Relaxed structures from a DFT study of Se on N's site in Ta3N5 (Cmcm)

They can include metastable forms and reference structures, such as a clean host or a free molecule. Learned potentials proposed many of the starting structures, and made any amorphous part.

A periodic cell (N99SeTa60, charge +2, atomic moments summing to 0.7 μB), relaxed in r2SCAN:
160
Lattice="5.8084 -5.1308 10.2984 5.8084 -5.1308 -10.2984 13.553 5.1308 0" pbc="T T T"
Ta 15.459 -1.377 -9.672
N 13.54 -1.987 -9.537
Se 6.84 -4.864 -8.628
Ta 9.695 -3.086 -7.711
Ta 13.551 -3.131 -7.724
N 11.611 -2.439 -7.723
N 15.478 -2.443 -7.727
N 13.548 -4.661 -6.379
N 5.672 -4.581 -6.399
N 9.657 -4.643 -6.383
N 15.489 0.483 -6.366
N 21.287 -1.959 -5.954
N 9.71 -1.979 -5.882
N 13.56 -1.985 -5.913
N 17.429 -1.975 -5.936
Ta 9.671 -6.497 -5.791
Ta 11.638 -1.374 -5.756
Ta 15.489 -1.375 -5.773
Ta 19.354 -1.367 -5.785
Ta 7.803 -1.336 -5.748
Ta 9.687 -3.77 -4.527
Ta 13.565 -3.773 -4.535
Ta 17.432 -3.768 -4.538
Ta 5.81 -3.739 -4.475
Ta 15.49 1.347 -4.516
N 3.861 -3.158 -4.38
N 7.752 -3.153 -4.4
N 11.628 -3.183 -4.392
N 15.502 -3.171 -4.406
N 19.368 -3.127 -4.428
N 13.548 1.969 -4.376
N 19.384 -0.478 -3.959
N 9.677 -5.628 -3.93
N 13.573 -5.623 -3.926
N 7.8 -0.462 -3.892
N 11.634 -0.496 -3.919
N 15.483 -0.501 -3.925
Ta 9.64 -7.149 -2.589
Ta 13.596 -7.139 -2.579
N 5.823 -2.707 -2.597
N 9.689 -2.73 -2.58
N 13.562 -2.725 -2.58
N 17.44 -2.723 -2.588
N 21.296 -2.706 -2.585
Ta 11.629 -2.053 -2.586
Ta 15.5 -2.051 -2.579
Ta 3.871 -2.021 -2.576
Ta 7.771 -2.02 -2.578
Ta 19.363 -2.024 -2.582
N 11.617 2.432 -2.565
N 15.482 2.432 -2.56
Ta 13.544 3.133 -2.626
N 11.616 -7.876 -2.549
N 9.679 -5.64 -1.224
N 13.536 -5.631 -1.222
N 17.436 -5.626 -1.225
N 21.28 -5.624 -1.217
N 3.879 -0.504 -1.221
N 7.741 -0.499 -1.219
N 11.589 -0.521 -1.242
N 15.536 -0.538 -1.235
N 19.382 -0.502 -1.24
Ta 11.625 -8.834 -0.772
N 9.675 -8.324 -0.757
N 13.58 -8.303 -0.773
N 3.914 -3.203 -0.806
N 7.76 -3.175 -0.773
N 11.619 -3.176 -0.766
N 15.495 -3.206 -0.772
N 19.366 -3.165 -0.777
N 13.554 1.89 -0.779
N 9.663 1.954 -0.768
Ta 11.547 1.303 -0.654
Ta 5.843 -3.788 -0.622
Ta 9.692 -3.782 -0.617
Ta 13.556 -3.781 -0.62
Ta 17.43 -3.777 -0.619
Ta 21.291 -3.778 -0.61
Ta 7.732 1.349 -0.617
Ta 15.564 1.322 -0.645
Ta 13.512 3.425 0.487
Ta 9.674 -6.523 0.613
Ta 13.556 -6.512 0.637
Ta 17.42 -6.508 0.614
Ta 3.905 -1.399 0.61
Ta 7.756 -1.383 0.62
Ta 11.618 -1.4 0.624
Ta 15.496 -1.406 0.608
Ta 19.362 -1.39 0.609
N 5.822 -2.001 0.75
N 15.555 3.003 0.695
N 11.61 -7.231 0.761
N 15.484 -7.113 0.754
N 9.681 -2.002 0.755
N 13.555 -1.986 0.751
N 17.437 -2 0.757
N 21.301 -1.988 0.762
N 11.588 3.153 0.755
N 5.817 -4.668 1.217
N 9.713 -4.676 1.229
N 13.528 -4.659 1.228
N 17.428 -4.663 1.227
N 21.284 -4.656 1.236
N 15.52 0.425 1.219
N 3.947 0.47 1.218
N 7.747 0.468 1.224
N 11.577 0.463 1.198
Ta 15.509 1.967 2.547
N 13.553 2.599 2.537
N 9.649 -7.516 2.609
N 13.587 -7.371 2.625
Ta 5.811 -3.127 2.562
Ta 9.678 -3.126 2.573
Ta 13.553 -3.12 2.574
Ta 17.416 -3.132 2.574
Ta 21.274 -3.116 2.588
N 15.493 -2.451 2.576
N 3.884 -2.438 2.571
N 7.745 -2.441 2.574
N 11.616 -2.437 2.572
N 19.359 -2.431 2.582
Ta 11.598 1.977 2.586
Ta 11.579 -8.012 2.747
N 5.798 -4.663 3.921
N 17.431 -4.657 3.93
N 9.636 -4.644 3.931
N 13.578 -4.628 3.938
N 11.604 0.466 3.917
N 15.522 0.468 3.92
N 5.806 -1.982 4.379
N 9.679 -1.98 4.386
N 13.554 -1.965 4.384
N 17.422 -1.988 4.39
N 21.271 -1.976 4.41
N 11.611 -7.008 4.471
Ta 7.742 -1.377 4.523
Ta 11.618 -1.383 4.531
Ta 15.486 -1.383 4.531
Ta 19.339 -1.385 4.526
Ta 9.61 -6.465 4.581
Ta 5.806 -3.757 5.722
Ta 15.493 1.365 5.742
Ta 13.561 -3.753 5.782
Ta 17.419 -3.777 5.771
Ta 9.677 -3.739 5.773
N 3.873 -3.161 5.902
N 7.731 -3.16 5.914
N 11.619 -3.163 5.907
N 15.497 -3.153 5.913
N 9.649 -5.591 6.399
N 11.639 -0.483 6.37
N 15.477 -0.475 6.373
N 19.356 -0.476 6.388
N 9.688 -2.687 7.713
N 13.557 -2.696 7.724
Ta 11.634 -2.011 7.719
Ta 15.489 -2.006 7.719
N 19.297 -0.503 9.176
N 11.619 -3.17 9.524
Ta 9.706 -3.783 9.685

A periodic cell (N99SeTa60, charge +5), relaxed in r2SCAN with forces of up to 0.13 eV/Å left:
160
Lattice="5.8084 -5.1308 10.2984 5.8084 -5.1308 -10.2984 13.553 5.1308 0" pbc="T T T"
Ta 15.438 -1.367 -9.679
N 13.535 -1.994 -9.543
Se 7.658 -5.278 -8.493
Ta 13.57 -3.138 -7.729
N 15.491 -2.45 -7.728
N 11.633 -2.448 -7.727
Ta 9.73 -3.062 -7.638
N 5.756 -4.628 -6.46
N 13.56 -4.665 -6.388
N 9.762 -4.648 -6.399
N 15.496 0.481 -6.365
N 9.709 -1.963 -5.904
N 13.571 -1.985 -5.918
N 17.433 -1.984 -5.932
N 21.306 -1.992 -5.894
Ta 9.702 -6.515 -5.788
Ta 11.669 -1.364 -5.75
Ta 15.497 -1.38 -5.779
Ta 19.355 -1.4 -5.788
Ta 7.794 -1.345 -5.734
Ta 5.817 -3.769 -4.482
Ta 9.699 -3.773 -4.516
Ta 13.563 -3.773 -4.547
Ta 17.435 -3.782 -4.544
Ta 15.496 1.342 -4.527
N 3.872 -3.164 -4.388
N 7.753 -3.177 -4.409
N 11.631 -3.176 -4.402
N 15.503 -3.176 -4.413
N 19.363 -3.143 -4.426
N 13.559 1.979 -4.363
N 19.356 -0.487 -3.967
N 9.657 -5.626 -3.949
N 13.583 -5.622 -3.942
N 7.769 -0.49 -3.913
N 11.652 -0.498 -3.918
N 15.489 -0.505 -3.928
Ta 13.559 3.154 -2.654
N 11.611 -7.819 -2.603
Ta 9.613 -7.136 -2.607
Ta 13.598 -7.119 -2.611
N 5.819 -2.737 -2.593
N 9.697 -2.744 -2.585
N 13.568 -2.746 -2.582
N 17.429 -2.74 -2.59
N 21.277 -2.706 -2.601
Ta 11.641 -2.061 -2.585
Ta 15.495 -2.072 -2.612
Ta 3.892 -1.997 -2.624
Ta 7.776 -2.041 -2.577
Ta 19.34 -2.033 -2.589
N 11.637 2.437 -2.551
N 15.497 2.464 -2.559
N 15.537 -0.518 -1.267
N 19.359 -0.499 -1.253
N 9.703 -5.655 -1.224
N 13.564 -5.648 -1.214
N 17.422 -5.623 -1.224
N 21.26 -5.626 -1.223
N 4.092 -0.481 -1.228
N 7.778 -0.516 -1.23
N 11.609 -0.524 -1.243
Ta 11.614 -8.775 -0.867
N 9.654 -8.324 -0.8
N 13.564 -8.311 -0.823
N 7.775 -3.198 -0.769
N 11.641 -3.184 -0.766
N 19.356 -3.151 -0.773
N 9.669 1.946 -0.768
N 3.887 -3.131 -0.724
N 15.495 -3.139 -0.748
Ta 11.538 1.297 -0.656
Ta 15.543 1.26 -0.709
N 13.575 1.936 -0.732
Ta 5.875 -3.809 -0.643
Ta 9.72 -3.807 -0.615
Ta 13.565 -3.798 -0.608
Ta 17.423 -3.771 -0.617
Ta 21.278 -3.777 -0.621
Ta 7.741 1.336 -0.627
Ta 13.45 3.455 0.446
Ta 4.037 -1.487 0.495
Ta 9.685 -6.564 0.612
Ta 13.56 -6.573 0.619
Ta 17.422 -6.51 0.613
Ta 7.822 -1.383 0.615
Ta 11.645 -1.398 0.627
Ta 15.5 -1.395 0.647
Ta 19.365 -1.393 0.614
N 15.485 -7.177 0.748
N 11.618 -7.399 0.76
N 5.884 -1.97 0.766
N 9.717 -2.02 0.753
N 13.571 -1.999 0.758
N 17.434 -1.979 0.762
N 21.313 -1.983 0.756
N 11.564 3.169 0.754
N 15.521 3.314 0.837
N 5.837 -4.658 1.197
N 9.759 -4.708 1.222
N 13.526 -4.711 1.231
N 17.412 -4.663 1.227
N 21.27 -4.651 1.227
N 3.478 0.46 1.185
N 7.778 0.464 1.215
N 11.611 0.471 1.196
N 15.498 0.529 1.152
N 13.563 2.708 2.526
N 9.655 -7.552 2.606
N 13.565 -7.569 2.606
Ta 5.84 -3.151 2.578
Ta 9.702 -3.15 2.56
Ta 13.56 -3.148 2.567
Ta 17.425 -3.133 2.574
Ta 21.278 -3.125 2.58
N 3.901 -2.471 2.553
N 7.772 -2.458 2.572
N 11.637 -2.454 2.569
N 15.499 -2.427 2.563
N 19.36 -2.419 2.576
Ta 11.601 1.985 2.588
Ta 15.527 1.966 2.635
Ta 11.589 -8.106 2.793
N 5.812 -4.671 3.917
N 9.655 -4.662 3.921
N 13.589 -4.659 3.93
N 17.445 -4.653 3.934
N 11.63 0.461 3.909
N 15.502 0.459 3.917
N 11.607 -7.034 4.421
N 5.825 -1.99 4.377
N 9.701 -1.995 4.376
N 13.567 -2 4.385
N 17.425 -1.992 4.394
N 21.27 -1.982 4.405
Ta 7.771 -1.38 4.503
Ta 11.636 -1.392 4.518
Ta 15.492 -1.397 4.543
Ta 19.34 -1.392 4.518
Ta 9.599 -6.484 4.552
Ta 5.819 -3.75 5.712
Ta 9.689 -3.748 5.737
Ta 13.563 -3.759 5.778
Ta 17.424 -3.777 5.778
Ta 15.494 1.364 5.771
N 3.882 -3.167 5.896
N 7.751 -3.166 5.907
N 11.626 -3.173 5.912
N 15.502 -3.167 5.921
N 9.634 -5.602 6.383
N 11.647 -0.495 6.362
N 15.496 -0.489 6.37
N 19.362 -0.466 6.392
N 9.7 -2.706 7.72
N 13.565 -2.706 7.723
Ta 11.666 -2.001 7.711
Ta 15.503 -2.009 7.721
N 19.299 -0.45 9.223
N 11.625 -3.175 9.539
Ta 9.698 -3.723 9.558

A periodic cell (N99SeTa60, charge +4, atomic moments summing to 0.7 μB), relaxed in r2SCAN:
160
Lattice="5.8084 -5.1308 10.2984 5.8084 -5.1308 -10.2984 13.553 5.1308 0" pbc="T T T"
Ta 15.464 -1.376 -9.673
N 13.539 -1.99 -9.538
N 9.16 -4.681 -9.119
Se 7.468 -5.021 -8.354
Ta 13.564 -3.135 -7.728
N 11.614 -2.463 -7.725
N 15.487 -2.449 -7.728
Ta 9.709 -3.057 -7.639
N 5.714 -4.626 -6.452
N 13.557 -4.661 -6.385
N 9.762 -4.643 -6.398
N 15.493 0.481 -6.361
N 9.704 -1.965 -5.897
N 13.564 -1.983 -5.92
N 17.427 -1.985 -5.93
N 21.298 -1.986 -5.907
Ta 9.686 -6.512 -5.785
Ta 15.494 -1.378 -5.771
Ta 19.352 -1.403 -5.778
Ta 11.659 -1.364 -5.744
Ta 7.785 -1.329 -5.73
Ta 5.812 -3.762 -4.486
Ta 9.694 -3.768 -4.515
Ta 13.561 -3.769 -4.543
Ta 17.426 -3.781 -4.539
Ta 15.492 1.344 -4.517
N 3.869 -3.165 -4.385
N 7.751 -3.167 -4.409
N 11.628 -3.174 -4.395
N 15.497 -3.173 -4.406
N 19.358 -3.142 -4.423
N 13.555 1.979 -4.361
N 19.366 -0.485 -3.962
N 9.644 -5.622 -3.943
N 13.571 -5.62 -3.941
N 7.771 -0.472 -3.898
N 11.642 -0.493 -3.916
N 15.487 -0.503 -3.922
N 11.602 -7.828 -2.596
Ta 9.609 -7.136 -2.6
Ta 13.589 -7.123 -2.608
N 5.822 -2.73 -2.6
N 9.69 -2.738 -2.585
N 13.56 -2.734 -2.578
N 17.429 -2.735 -2.585
N 21.277 -2.707 -2.596
Ta 11.633 -2.052 -2.579
Ta 15.493 -2.062 -2.589
Ta 3.891 -2.005 -2.611
Ta 7.769 -2.032 -2.575
Ta 19.343 -2.031 -2.582
N 11.629 2.443 -2.556
N 15.492 2.45 -2.555
Ta 13.556 3.148 -2.64
N 9.691 -5.648 -1.222
N 13.549 -5.637 -1.224
N 17.427 -5.635 -1.22
N 21.272 -5.627 -1.218
N 4.038 -0.495 -1.209
N 7.759 -0.51 -1.223
N 11.598 -0.516 -1.238
N 15.521 -0.532 -1.241
N 19.367 -0.502 -1.245
Ta 11.615 -8.781 -0.855
N 9.655 -8.321 -0.788
N 13.553 -8.296 -0.825
N 3.906 -3.165 -0.769
N 7.764 -3.186 -0.768
N 11.625 -3.179 -0.765
N 15.493 -3.187 -0.762
N 19.359 -3.159 -0.771
N 13.556 1.927 -0.751
N 9.666 1.952 -0.764
Ta 15.547 1.295 -0.66
Ta 5.861 -3.804 -0.632
Ta 9.704 -3.797 -0.613
Ta 13.556 -3.791 -0.613
Ta 17.423 -3.781 -0.615
Ta 21.28 -3.781 -0.615
Ta 7.734 1.34 -0.619
Ta 11.544 1.308 -0.644
Ta 3.919 -1.497 0.532
Ta 13.533 3.445 0.479
Ta 9.68 -6.555 0.615
Ta 13.558 -6.548 0.617
Ta 17.422 -6.52 0.614
Ta 7.776 -1.387 0.619
Ta 11.627 -1.398 0.626
Ta 15.496 -1.41 0.629
Ta 19.361 -1.393 0.617
N 15.48 -7.185 0.746
N 15.535 3.029 0.706
N 11.62 -7.363 0.752
N 5.829 -1.972 0.767
N 9.692 -2.01 0.756
N 13.558 -1.997 0.755
N 17.436 -2 0.76
N 21.31 -1.982 0.764
N 11.598 3.17 0.762
N 5.819 -4.661 1.207
N 9.744 -4.7 1.225
N 13.524 -4.692 1.229
N 17.412 -4.675 1.231
N 21.281 -4.655 1.231
N 15.515 0.449 1.201
N 7.757 0.463 1.221
N 11.597 0.468 1.203
N 13.562 2.672 2.544
N 9.67 -7.555 2.603
N 13.575 -7.412 2.617
Ta 5.818 -3.133 2.567
Ta 9.689 -3.14 2.561
Ta 13.553 -3.136 2.568
Ta 17.42 -3.137 2.575
Ta 21.283 -3.126 2.585
N 7.752 -2.455 2.57
N 3.879 -2.44 2.564
N 11.622 -2.448 2.571
N 15.494 -2.45 2.572
N 19.362 -2.427 2.581
Ta 11.602 1.987 2.583
Ta 15.51 1.967 2.59
Ta 11.612 -8.096 2.763
N 5.798 -4.668 3.917
N 9.652 -4.66 3.922
N 17.442 -4.656 3.937
N 13.573 -4.642 3.936
N 11.617 0.463 3.915
N 15.505 0.462 3.916
N 11.61 -7.04 4.429
N 5.813 -1.988 4.377
N 9.685 -1.992 4.376
N 13.557 -1.985 4.386
N 17.424 -1.992 4.393
N 21.274 -1.979 4.404
Ta 7.755 -1.378 4.507
Ta 11.623 -1.388 4.522
Ta 15.487 -1.391 4.535
Ta 19.34 -1.39 4.521
Ta 9.609 -6.486 4.555
Ta 5.808 -3.753 5.711
Ta 9.679 -3.751 5.741
Ta 17.419 -3.77 5.779
Ta 13.556 -3.749 5.782
Ta 15.489 1.362 5.757
N 3.874 -3.162 5.897
N 7.74 -3.165 5.907
N 11.614 -3.169 5.913
N 15.496 -3.164 5.921
N 9.639 -5.603 6.385
N 11.629 -0.496 6.369
N 15.487 -0.486 6.37
N 19.36 -0.467 6.397
N 9.687 -2.716 7.728
N 13.557 -2.701 7.728
Ta 11.653 -2.011 7.718
Ta 15.498 -2.007 7.723
N 19.333 -0.46 9.241
N 11.612 -3.191 9.542
Ta 9.674 -3.739 9.578

A periodic cell (N49SeTa30, charge +5), relaxed in r2SCAN with forces of up to 0.16 eV/Å left:
80
Lattice="0 -10.2616 0 0 0 10.2984 -9.6807 -5.1308 0" pbc="T T T"
Ta -5.766 -6.636 0.513
Ta -0.028 -1.666 0.466
Ta -7.742 -11.713 0.576
Ta -3.891 -11.64 0.624
Ta -1.94 -6.541 0.608
N -5.824 -12.297 0.781
N -0.02 -7.356 0.764
N -7.732 -7.131 0.777
N -3.866 -7.108 0.754
N -1.959 -1.978 0.751
N -7.785 -9.853 1.204
N -3.896 -9.787 1.211
N -6.228 -4.685 1.164
N -1.901 -4.679 1.215
Se -7.867 -4.879 1.982
N -7.759 -13.055 2.55
Ta -7.749 -8.303 2.593
Ta -3.924 -8.273 2.584
N -5.829 -7.577 2.569
N -9.679 -7.545 2.555
N -2.021 -7.516 2.6
Ta -1.929 -3.142 2.578
N -3.829 -2.432 2.567
Ta -5.687 -3.103 2.653
Ta -0.15 -8.11 2.757
N -0.128 -9.768 3.817
N -7.751 -9.809 3.925
N -3.863 -9.782 3.928
N -5.622 -4.659 3.912
N -1.973 -4.635 3.937
N -5.814 -12.217 4.325
N -7.768 -7.156 4.393
N -3.914 -7.118 4.406
N -0.014 -7.028 4.36
N -1.934 -1.976 4.383
Ta -3.844 -11.614 4.544
Ta -5.821 -6.525 4.515
Ta -0.021 -1.407 4.492
Ta -7.715 -11.605 4.61
Ta -2.036 -6.46 4.555
Ta -5.796 -3.784 5.75
Ta -7.754 -8.854 5.778
Ta -3.888 -8.896 5.769
Ta -0.025 -8.881 5.755
Ta -1.961 -3.744 5.777
N -7.754 -13.436 5.887
N -5.825 -8.285 5.906
N -1.944 -8.277 5.899
N -3.879 -3.147 5.916
N -0.016 -3.11 5.914
N -9.675 -5.585 6.344
N -7.719 -10.749 6.369
N -3.875 -10.747 6.373
N -5.909 -5.614 6.353
N -1.994 -5.594 6.383
N -5.801 -12.997 7.714
Ta -7.695 -12.302 7.684
Ta -3.836 -12.266 7.714
N -0.016 -7.854 7.683
N -7.772 -7.829 7.728
N -3.906 -7.824 7.712
Ta -9.678 -7.094 7.654
Ta -5.823 -7.124 7.681
Ta -2.025 -7.132 7.692
N -1.921 -2.675 7.748
N -7.742 -10.796 9.062
N -3.901 -10.768 9.072
N -5.662 -5.625 9.07
N -1.933 -5.643 9.072
N -0.036 -0.444 9.23
Ta -0.022 -8.776 9.441
N -7.749 -13.426 9.475
N -5.827 -8.293 9.541
N -1.966 -8.31 9.506
N -3.89 -3.19 9.55
N -9.679 -8.306 9.552
Ta -5.815 -3.752 9.564
Ta -7.721 -8.973 9.664
Ta -3.871 -8.934 9.664
Ta -2.006 -3.815 9.672

A periodic cell (N49SeTa30, charge +5), relaxed in HSE06:
80
Lattice="0 -10.2616 0 0 0 10.2984 -9.6807 -5.1308 0" pbc="T T T"
Ta -0.111 -1.657 0.44
Ta -5.67 -6.609 0.492
Ta -7.745 -11.7 0.642
Ta -3.917 -11.633 0.626
Ta -1.897 -6.539 0.625
N -5.835 -12.3 0.754
N -0.004 -7.383 0.763
N -3.822 -7.093 0.767
N -7.737 -6.94 0.844
N -1.995 -1.976 0.752
N -7.785 -9.764 1.168
N -3.883 -9.774 1.202
N -6.242 -4.654 1.179
N -1.896 -4.669 1.206
Se -7.832 -5.286 1.811
N -0.005 -2.396 2.535
N -7.75 -12.656 2.595
Ta -7.735 -8.29 2.624
Ta -3.895 -8.269 2.6
N -5.812 -7.586 2.557
N -1.964 -7.522 2.611
Ta -1.955 -3.135 2.587
N -3.875 -2.443 2.571
Ta -5.785 -13.311 2.661
Ta -0.05 -8.093 2.786
N -0.062 -9.735 3.849
N -7.733 -9.765 3.94
N -3.862 -9.769 3.939
N -5.757 -4.623 3.908
N -1.972 -4.626 3.943
N -5.796 -12.212 4.383
N -7.768 -7.135 4.41
N -3.914 -7.1 4.393
N -0.019 -7.032 4.409
N -1.932 -1.972 4.37
Ta -3.84 -11.609 4.548
Ta -5.829 -6.499 4.509
Ta -0.016 -1.382 4.49
Ta -7.705 -11.588 4.558
Ta -2.03 -6.46 4.55
Ta -3.888 -8.882 5.768
Ta -0.021 -8.86 5.764
Ta -7.748 -8.842 5.794
Ta -5.803 -3.754 5.752
Ta -1.957 -3.736 5.772
N -7.752 -13.399 5.891
N -5.819 -8.257 5.916
N -1.948 -8.258 5.907
N -3.873 -3.132 5.92
N -0.015 -3.089 5.917
N -5.87 -5.596 6.343
N -0.001 -0.443 6.34
N -7.729 -10.719 6.365
N -3.854 -10.732 6.369
N -2.001 -5.582 6.376
Ta -9.677 -7.075 7.639
N -5.802 -12.967 7.718
Ta -7.694 -12.258 7.662
Ta -3.828 -12.25 7.707
N -7.764 -7.785 7.728
N -3.907 -7.811 7.722
N -0.014 -7.828 7.684
Ta -5.818 -7.091 7.674
Ta -2.029 -7.114 7.687
N -1.918 -2.668 7.755
N -7.73 -10.765 9.053
N -3.917 -10.753 9.079
N -5.639 -5.591 9.079
N -1.918 -5.64 9.082
N -0.069 -0.425 9.224
Ta -0.017 -8.755 9.426
N -7.75 -13.362 9.485
N -1.961 -8.29 9.503
N -3.892 -3.17 9.544
Ta -7.719 -8.998 9.627
N -9.67 -8.293 9.558
N -5.831 -8.244 9.578
Ta -5.824 -3.711 9.56
Ta -3.861 -8.927 9.662
Ta -2.017 -3.822 9.663

A periodic cell (N49SeTa30, charge +4, net moment 1 μB), relaxed in HSE06:
80
Lattice="0 -10.2616 0 0 0 10.2984 -9.6807 -5.1308 0" pbc="T T T"
Ta -5.771 -6.623 0.528
Ta -0.027 -1.675 0.469
Ta -7.738 -11.687 0.624
Ta -3.891 -11.644 0.625
Ta -1.927 -6.548 0.621
N -5.821 -12.32 0.743
N -0.003 -7.363 0.748
N -7.716 -7.215 0.712
N -3.859 -7.1 0.769
N -1.962 -1.981 0.757
N -7.769 -9.82 1.2
N -3.886 -9.784 1.208
N -6.34 -4.668 1.174
N -1.914 -4.678 1.207
Se -7.995 -5.025 1.94
N -0.004 -2.432 2.547
N -7.733 -12.542 2.611
Ta -7.743 -8.281 2.58
Ta -3.897 -8.253 2.588
N -5.817 -7.561 2.564
N -1.951 -7.532 2.599
Ta -1.952 -3.136 2.581
N -3.884 -2.451 2.566
Ta -5.795 -13.307 2.656
Ta -0.022 -8.09 2.749
N -3.863 -9.768 3.932
N -7.721 -9.749 3.94
N -0.092 -9.736 3.853
N -5.742 -4.62 3.909
N -1.966 -4.63 3.94
N -5.792 -12.214 4.388
N -7.764 -7.112 4.394
N -3.904 -7.1 4.383
N -0.012 -7.038 4.405
N -1.934 -1.974 4.364
Ta -3.843 -11.604 4.55
Ta -5.829 -6.493 4.516
Ta -2.015 -6.464 4.549
Ta -0.01 -1.384 4.505
Ta -7.707 -11.572 4.553
Ta -3.884 -8.879 5.762
Ta -0.016 -8.854 5.756
Ta -7.743 -8.839 5.784
Ta -5.803 -3.746 5.754
Ta -1.955 -3.733 5.768
N -7.748 -13.39 5.893
N -5.814 -8.251 5.911
N -1.943 -8.258 5.903
N -3.869 -3.134 5.922
N -0.011 -3.083 5.912
N -9.67 -5.57 6.346
N -5.865 -5.59 6.347
N -7.735 -10.702 6.375
N -3.859 -10.73 6.366
N -1.985 -5.583 6.372
N -5.8 -12.964 7.724
Ta -3.827 -12.254 7.717
Ta -7.693 -12.246 7.679
N -7.76 -7.783 7.732
N -3.894 -7.807 7.709
N -0.014 -7.832 7.687
Ta -9.673 -7.077 7.656
Ta -5.806 -7.096 7.685
Ta -2.018 -7.113 7.693
N -1.917 -2.666 7.744
N -7.725 -10.771 9.07
N -3.885 -10.758 9.081
N -5.661 -5.608 9.099
N -1.932 -5.637 9.082
N -0.043 -0.44 9.241
Ta -0.008 -8.764 9.432
N -7.752 -13.399 9.461
N -5.798 -8.271 9.532
N -1.958 -8.289 9.505
N -3.889 -3.177 9.536
N -0.003 -3.173 9.534
Ta -5.837 -3.726 9.576
Ta -7.708 -8.952 9.655
Ta -3.86 -8.927 9.672
Ta -2.01 -3.815 9.671

A periodic cell (N49SeTa30, charge +3), relaxed in HSE06 with forces of up to 0.14 eV/Å left:
80
Lattice="0 -10.2616 0 0 0 10.2984 -9.6807 -5.1308 0" pbc="T T T"
Ta -0.04 -1.693 0.514
Ta -7.733 -11.667 0.608
Ta -3.897 -11.631 0.619
Ta -5.806 -6.513 0.599
Ta -1.97 -6.543 0.598
N -5.826 -12.25 0.739
N -0.017 -7.305 0.719
N -7.718 -7.177 0.719
N -3.878 -7.126 0.744
N -1.974 -1.988 0.768
N -7.762 -9.81 1.193
N -3.89 -9.779 1.21
N -1.959 -4.683 1.186
N -5.837 -4.65 1.202
Se -8.619 -5.023 2.214
N -0.022 -2.594 2.548
Ta -5.819 -13.342 2.579
N -7.732 -12.476 2.601
Ta -7.747 -8.31 2.555
Ta -3.921 -8.243 2.573
N -5.817 -7.567 2.566
N -1.971 -7.488 2.587
Ta -1.982 -3.163 2.573
N -3.912 -2.439 2.563
Ta -0.036 -7.977 2.695
N -0.07 -9.755 3.749
N -7.706 -9.758 3.949
N -3.876 -9.769 3.921
N -5.821 -4.627 3.92
N -2.001 -4.645 3.941
N -1.949 -1.985 4.348
N -5.795 -12.232 4.399
N -7.769 -7.104 4.366
N -3.914 -7.105 4.388
N -0.019 -7.042 4.441
Ta -7.688 -11.594 4.542
Ta -3.869 -11.616 4.524
Ta -5.841 -6.482 4.52
Ta -0.012 -1.458 4.542
Ta -2.029 -6.473 4.557
Ta -3.899 -8.887 5.749
Ta -7.738 -8.868 5.776
Ta -0.001 -8.817 5.788
Ta -5.803 -3.752 5.75
Ta -1.972 -3.739 5.766
N -7.749 -13.392 5.897
N -5.827 -8.274 5.911
N -1.94 -8.275 5.894
N -3.869 -3.143 5.916
N -0.017 -3.072 5.889
N -5.839 -5.599 6.349
N -0.011 -0.436 6.312
N -7.733 -10.706 6.384
N -3.867 -10.731 6.353
N -1.978 -5.587 6.376
N -5.791 -12.923 7.706
Ta -7.65 -12.241 7.701
Ta -3.846 -12.245 7.717
N -0.003 -7.871 7.675
N -7.786 -7.783 7.723
N -3.895 -7.799 7.695
Ta -5.827 -7.117 7.705
Ta -2.029 -7.126 7.693
N -1.912 -2.666 7.725
Ta -0.003 -1.933 7.683
N -7.724 -10.761 9.066
N -3.872 -10.75 9.079
N -5.794 -5.62 9.069
N -1.954 -5.636 9.059
N -0.03 -0.448 9.254
Ta -0.006 -8.769 9.438
N -7.739 -13.428 9.498
N -5.804 -8.302 9.493
N -1.956 -8.29 9.492
N -3.883 -3.167 9.514
N -0.013 -3.176 9.524
Ta -7.699 -8.919 9.659
Ta -3.889 -8.906 9.676
Ta -5.812 -3.779 9.674
Ta -2.012 -3.811 9.655
